DFT results

formula	symmetry	system	theory	remark	result	measured
AlB$_2$N$_2$P	P3m1	-	DFT-HSE06	-	computed smallest valence-to-conduction band gap at the same k-point 2.266 eV; median optical excitation energy 8.831 eV	-
A15 Cr3Rh	Pm-3n	+1% biaxial strain in the (001) plane	r2SCAN+SOC	-	density of electronic states g(E) within roughly 0.2 eV on either side of the Fermi level 1.520 states/eV per atom; strain energy 3.895 meV/atom; mean in-plane stress σ$_∥$ (positive = tensile) 4.999 GPa	-
Ba$_2$SiO$_4$	P2$_1$/m	biaxial ε$_∥$ = -2.4%, (100) plane	DFT-r2SCAN	-	V/N 17.3 A^3/atom	unstrained Ba2SiO4 (Pnma): volume 15.84 Å³/atom (diffraction)
BiAsS$_3$	R3m	lattice fixed to that of BiAsSe$_3$	HSE06+D3	-	computed energy band gap 1.12 eV	-
Hf$_2$ZrNi$_4$Si$_4$	Immm	under uniaxial strain of +2% in the [001] direction	DFT-r2SCAN	-	cell length a 3.813 Å; lattice constant b 6.333 Å; c-axis lattice parameter 12.84 Å; mass density 8.520 g/cm³; average nearest-neighbor distance ⟨d$_{NN}$⟩ 2.457 Å; shortest Ni–X distance (X in the first shell) 2.341 Å	-
Y2RuCo3	R-3m	-	DFT (LDA)	-	computed energy band gap 0.00 eV	-
MnIrNiAl	Pmmm	-	DFT-PBEsol	-	mass density 10.83 g/cm³; average nearest-neighbor distance ⟨d$_{NN}$⟩ 2.544 Å; cell length a 3.186 Å; lattice constant b 3.968 Å; c-axis lattice parameter 4.038 Å; ⟨d⟩ from the Ir site to its 14 NNs 2.726 Å	-
CO2	Pnma	at 2 GPa	rev-vdW-DF2	doubtful: the differences between the cells may be largely numerical noise or rounding; without LO-TO splitting	highest phonon wavenumber at q = 0 (without LO–TO splitting) 2336 1/cm	CO2 (alpha-CO2 (cubic), Pa-3): highest zone-centre phonon 2344 cm⁻¹ (film, 65 K, infrared transmission spectroscopy)
Pd$_3$SeS$_5$	R3	biaxial ε$_∥$ = -1%, (0001) plane	r2SCAN+D3(BJ)	-	V/N 17.8 A^3/atom	-
Co3Ni8	C2/m	-	DFT-PBEsol	-	cell length a 7.786 Å; lattice constant b 3.451 Å; c-axis lattice parameter 8.794 Å; mass density 9.397 g/cm³; average nearest-neighbor distance ⟨d$_{NN}$⟩ 2.433 Å; lattice parameter β (conventional cell) 104.8 °	-
Pb2NiWO6	C2/m	-	TASK	-	net magnetization 0.20 μ_B/atom	-
C$_{10}$H$_{22}$MgN$_4$O$_{16}$P$_4$	P$\bar{1}$	-	HSE06+D3(BJ)	-	computed smallest valence-to-conduction band gap at the same k-point 5.727 eV; hole effective mass m$_h$* harmonically averaged over directions 6.514 mₑ	-
CoOF	P4$_1$2$_1$2	moments alternating up-down-up-down	DFT (LDA)	-	density of electronic states g(E) within roughly 0.4 eV on either side of the Fermi level 0.831 states/eV per atom; largest atomic spin magnetic moment 1.476 μB	-
V$_4$ZnC$_2$As	P$\bar{6}$m2	under uniaxial strain of -0.75% in the [11$\bar{2}$0] direction	DFT-HSE06	-	V/N 11.6 A^3/atom	-
NOF	P2$_1$2$_1$2$_1$	-	DFT (LDA)	-	computed energy band gap 2.90 eV	-
Sc4CdCu2Zn	R-3m	-	DFT-HSE06	-	density of electronic states g(E) within roughly 0.2 eV on either side of the Fermi level 0.569 states/eV per atom	-